tetragonal Ga2ZnSc3 (space group P4/mmm) by DFT (PBEsol) -> near-Fermi-level density of states (DOS, window half-width ≈ 0.4 eV) 0.574 states/eV per atom
NiAl (space group I41/amd), Au substituting for Ni, 1 in 18 by vdW-DF2 -> near-Fermi-level density of states (DOS, window half-width ≈ 0.4 eV) 0.258 states/eV per atom
cubic MnSb2 (space group Pa-3) by r2SCAN meta-GGA -> near-Fermi-level density of states (DOS, window half-width ≈ 0.4 eV) 0.373 states/eV per atom, degree of spin polarisation around EF 12.30 %, largest atomic spin magnetic moment 3.663 Bohr magnetons; vs lab value: MnSb2 (Pnnm): ordered moment = 2.7 μB (for Mn, 4 K, powder neutron diffraction)
hexagonal PdSrTe (space group P-6m2), Va_Sr⁰ (site 1 of 2), 36-atom cell by HSE06 hybrid DFT -> near-Fermi-level density of states (DOS, window half-width ≈ 0.4 eV) 0.142 states/eV per atom
tetragonal Sn2InPt9 (space group P4/mmm) by HSE06 hybrid DFT -> near-Fermi-level density of states (DOS, window half-width ≈ 0.4 eV) 0.379 states/eV per atom
1T-PtSe2 (space group P-3m1) by vdW-DF-C09 -> near-Fermi-level density of states (DOS, window half-width ≈ 0.4 eV) 0.258 states/eV per atom
K2TiNbO6 (space group P4mm) by DFT (PBEsol) -> near-Fermi-level density of states (DOS, window half-width ≈ 0.4 eV) 0.457 states/eV per atom, degree of spin polarisation around EF -21.79 %, largest atomic spin magnetic moment 0.150 Bohr magnetons
trigonal MoHfSi (space group P31m), Nb_Mo, 1 in 9 by HSE06 hybrid DFT -> near-Fermi-level density of states (DOS, window half-width ≈ 0.4 eV) 0.610 states/eV per atom